Computed values

Formula & Symmetry & Case & Functional & Remark & Result & observed \\
\hline
ZrP2O7 & Pnnm & - & r2SCAN+rVV10 & - & cell volume per atom 15.6 A^3/atom & ZrP2O7 (Pbca): volume 14.01 Å³/atom (diffraction) \\
LiMnI3 & C2/m & - & r2SCAN+rVV10 & - & cell volume per atom 35.1 A^3/atom & - \\
thortveitite (Sc$_2$Si$_2$O$_7$) & C2/m & - & HSE & - & theoretical direct band gap 6.57 eV; theoretical density 3.39 g/cm^3; decomposition energy ΔE$_d$ (compound minus competing phases) -26 meV/atom & density 3.3 g/cm³ (thortveitite) \\
Ca$_3$CoRhO$_6$ & C2/c & - & r2SCAN+U & - & shear elastic modulus 57 GPa; elastic modulus 148 GPa & - \\
IrO$_3$ & R-3c & - & r²SCAN & - & theoretical energy band gap 0.00 eV & - \\
Ca$_3$Pd$_6$Bi$_5$ & Pmmn & (100) face & r²SCAN & perhaps lowered by a distortion & E$_{surf}$ 0.67 J m-2 & - \\
NiZnGa$_4$ & I4/mcm & (110) face & r²SCAN & - & adsorption energy of intact NH$_3$ (r²SCAN) -0.55 eV & - \\
Y$_2$MgGa$_2$ & P4/mbm & compare: mixture & BEEF-vdW against the same mixture relaxed again & - & formation energy from competing phases (BEEF-vdW) 8 meV/atom & - \\
BaCa$_2$V$_2$O$_8$ & R-3 & ion: H, by: interstitial, directions: 3 & a search for hops corrected in HSE06 (with a learned potential, which alone relaxed some or all structures) & - & E$_m$ (H_i, 3D, HSE06) 0.525 eV & - \\
AgMg$_2$InTe$_4$ & I-42m & - & HSE06 with spin-orbit coupling where it matters, at 300 K & - & HSE06 hole DOS mass 1.04 m0 & - \\
Ruddlesden-Popper Ca$_3$Ru$_2$O$_7$ & - & - & r²SCAN & - & elongation of the Wulff shape 1.01; flatness of the crystal's equilibrium form 1.31; largest {hkl} Wulff area fraction 40 %; average surface energy of the equilibrium crystal shape 1.155 J m-2; formation energy of a 5 nm nanoparticle -2.140 eV atom⁻¹; Wadell sphericity of the Wulff polyhedron 0.88 & - \\
Hf$_2$Si & I4/mcm & neutral Hf monovacancy (V$_{\mathrm{Hf}}$) & r²SCAN & - & change in net spin moment caused by a single vacancy 0.00 μB & - \\